Calculated properties

Formula & Symmetry & System & Functional & Remark & Calculated E$_g$ [eV] & experimental value \\
\hline
BeCd4S5 & I-4 & at 2 GPa & N12 & - & 1.86 & - \\
orthorhombic ordered Cd$_{0.75}$Zn$_{0.25}$Te$_{0.75}$S$_{0.25}$ & No. 25 & under uniaxial strain of +1% in the [001] direction & DD-RSH-CAM+SOC & - & 1.36 & - \\
tetragonal TiSiO$_4$ & No. 82 & - & WC & - & 3.98 & - \\
tetragonal Ta$_3$MoW$_4$ & No. 123 & - & HSE06 & - & 0.00 & - \\
tetragonal Li$_2$TlAlSe$_4$ & No. 82 & -2% biaxial strain parallel to (001) & vdW-DF-C09 & - & 1.36 & - \\
orthorhombic YPd & No. 63 & under uniaxial strain of -2.4% in the [010] direction & HSE06 & - & 0.00 & - \\
rhombohedral MgCN$_2$ & No. 166 & +1% biaxial strain parallel to (0001) & GW (G₀W₀@PBEsol) & - & 6.15 & - \\
tetragonal SrAl$_2$S$_4$ & No. 97 & fixed BaAl$_2$S$_4$ cell & LDA & - & 3.59 & - \\
tetragonal CsKOsO$_4$ & No. 82 & fixed CsRbOsO$_4$ cell & HSE06 & - & 2.57 & - \\
tetragonal Cu$_2$CrS$_4$ & No. 111 & - & HSE06 & - & 1.13 & - \\
hexagonal MnAu$_5$ & No. 189 & +4.5% [0001]/[1$\bar{1}$00] shear strain & HSE06 & - & 0.00 & - \\
trigonal Sn$_3$ZrSe$_8$ & No. 164 & - & HSE06 & - & 1.08 & - \\
tetragonal InAl$_2$NP$_2$ & No. 119 & +0.75% [100]/[001] shear strain & HSE06 & - & 1.06 & - \\
In2Al4P3As3 & P3m1 & +2% biaxial strain in the (0001) plane, other dimensions held & HSE06 & - & 1.55 & - \\
rhombohedral PtSSe & No. 166 & +5.4% [1$\bar{1}$00]/[0001] shear strain & optB88-vdW & - & 0.18 & - \\
cubic BaSrMg & No. 216 & - & HSE06 & - & 0.00 & - \\
monoclinic Ca$_6$S$_5$ & No. 12 & - & HSE06 & - & 0.91 & - \\
trigonal CsZnBiF$_6$ & No. 149 & -1.5% biaxial strain parallel to (10$\bar{1}$0) & r2SCANh & - & 5.76 & - \\
tetragonal ordered Mg$_{0.25}$Cd$_{0.25}$Zn$_{0.5}$S & No. 111 & - & GW (G₀W₀@r2SCAN) & - & 3.47 & - \\
trigonal LaPtSbO$_6$ & No. 149 & - & HSE06 & - & 4.21 & - \\
Cs2AgBiCl6 double perovskite & Fm-3m & - & PBE0 & - & 3.54 & band gap 2.77 eV (double perovskite) \\
Ba2LaRuO6 & R-3 & +1.5% biaxial strain in the (0001) plane, other dimensions held & GW (G₀W₀@r2SCAN) & not the ground state & 1.88 & - \\
Bi2S3 & R-3c & -0.8% uniaxial strain along [0001] & HSE06 & - & 1.80 & unstrained Bi2S3 (orthorhombic, Pnma): band gap 1.3 eV \\
InGaAl2N4 & Amm2 & -1.5% biaxial strain in the (001) plane, other dimensions held & PBEsol & - & 1.74 & - \\
tetragonal SrCu$_2$P$_4$ & No. 139 & - & HSE06 & - & 0.00 & - \\
Ti3MoCN & Imm2 & - & HSE06 & - & 0.00 & - \\
tetragonal ordered InAs$_{0.25}$Sb$_{0.75}$ & No. 115 & - & HSE06 & - & 0.21 & - \\
δ-LiAlO$_2$ & - & - & GW (G₀W₀@r2SCAN) & - & 9.39 & - \\
cubic MgO & No. 225 & - & r²SCAN & - & 5.73 & band gap 7.7 eV (approximate) \\
cubic MgZrF$_6$ & - & - & HSE06 & - & 9.17 & - \\
cubic BaCaAuAg & No. 216 & - & PBEsol & - & 0.00 & - \\
Sr2Ca2Sb2S & I4/mmm & - & GLLB-SC & - & 2.11 & - \\